DFT results

At the PET-OMat-S (machine-learned potential) level, β-hafnium molybdate (-1.5% strain applied along the [100] axis) shows a lowest optical-branch frequency at the BZ center (negative for an imaginary mode) of 75.11 cm-1. At the SevenNet-l3i5 (machine-learned potential) level, ceria (ceric oxide) in Fm-3m (ε_biax = -4.5% in the (110) plane) shows an atomic volume of 13.0 Å³/atom. As measured, unstrained CeO2 (Fm-3m) has a volume of 13.19 Å³/atom (295 K, diffraction). According to LDA, Y4AsBi3 in Cmmm has a N(E) within ~0.4 eV of EF of 0.180 states/eV per atom. According to HISS, Mg2CdZn2Te5 in R3m has an atomic volume of 31.7 Å³/atom. At the PBEsol level, Sc3Se2S in Immm (+1% uniaxial strain along [001]) shows a N(E) within ~0.2 eV of EF of 0.529 states/eV per atom, an energy difference ΔE with respect to the unstrained lattice of 0.531 meV per atom and a uniaxial stress (tension positive) of 0.948 GPa. According to PBEsol, YTi5Al4 in P4/mmm (at the lattice parameters of YSc5Al4) has a net magnetization of 0.25 μ_B/atom. According to PBEsol, Ga4Al3N5P2 in Cm has an atomic volume of 13.2 Å³/atom. According to PBEsol+DMFT, FeAsF6 in R-3 (remark: not the ground state) has a largest paramagnetic-state d-shell local moment at long times of 4.808 μ_B and a highest instantaneous on-site magnetic moment of the d electrons of 4.826 μ_B. At the LDA level, Ag2AsS3 in Imm2 shows a theoretical electronic band gap of 0.00 eV. At the SG4 level, TlAlPAs in R3m shows an atomic volume of 24.7 Å³/atom. According to PET-OMat-S (machine-learned potential), LuAl2Si2 in P-3m1 (ε_biax = +1.6% in the (0001) plane) has an atomic volume of 19.9 Å³/atom. At the PET-OMat-S (machine-learned potential) level, K2Ga2GeO6 in C2/m (pressurized to 9 GPa) (remark: without LO-TO splitting) shows a maximum zone-center phonon frequency (no LO-TO splitting) of 605 cm-1. At the r²SCAN level, BaLaCu2As2 in P-3m1 shows a N(E) within ~0.2 eV of EF of 0.526 states/eV per atom, a free-carrier plasma energy averaged over all directions of 2.342 eV, an intraband plasma frequency ωp (E ∥ ab) of 2.827 eV, a (ρλ)_avg over directions of 27.53 10⁻¹⁶ Ω m² and a basal-plane resistivity scaling figure of merit (ρ0λ) of 19.22 10⁻¹⁶ Ω m². At the r²SCAN level, Ti3Sn in Pm-3m (ε_biax = +1.6% in the (001) plane) shows an atomic volume of 18.0 Å³/atom. According to r²SCAN, RbIrSe2 in R-3m (remark: doubtful: two programs disagree under PBEsol) has a c-axis lattice thermal conductivity at room temperature of 2.464 W m⁻¹ K⁻¹. At the PBEsol level, Li2CaI4 in Cmmm shows a direction-averaged hole mass mh (harmonic mean) of 0.634 m_0, a Hill shear modulus of 10.31 GPa, a Young's modulus (Voigt–Reuss–Hill average) of 25.79 GPa, a VRH Poisson's ratio of 0.250 and a vL (polycrystal) of 2.705 km/s. According to r²SCAN, Mn2B (dimanganese boride) in I4/mcm (ε_biax = -1% in the (100) plane) has a N(E) within ~0.2 eV of EF of 0.738 states/eV per atom, an energy difference ΔE with respect to the unstrained lattice of 3.205 meV per atom and a half-trace of the in-plane stress tensor (compression negative) of -6.208 GPa. At the PET-MAD-S 1.6 (machine-learned potential) level, L12 VRh3 (-2.4% strain applied along the [001] axis) shows an energy difference ΔE with respect to the unstrained lattice of 6.519 meV per atom and a uniaxial stress (tension positive) of -6.514 GPa. According to PET-OMat-S (machine-learned potential), Cu5SnSb in P4/mmm has an atomic volume of 16.1 Å³/atom. At the r²SCAN level, MgZr3N in Pmmm (remark: without LO-TO splitting) shows a maximum zone-center phonon frequency (no LO-TO splitting) of 564 cm-1. According to HSE06, Ga4AsP2Sb in I-4 has a theoretical electronic band gap of 1.46 eV. At the PET-OMAD-S (machine-learned potential) level, SrLa2Hg3 in P4/mmm shows an elastic constant C44 of 23.89 GPa, a VRH Poisson's ratio of 0.352, a vL (polycrystal) of 2.700 km/s, a speed of sound (shear waves, polycrystal) of 1.291 km/s and a θD from elastic constants of 141.0 K. At the evGW0@PBEsol level, KCN (potassium cyanide) in Cc shows a theoretical electronic band gap of 9.67 eV. At the r²SCAN level, Al3NSb2 in I-4m2 shows an atomic volume of 21.1 Å³/atom.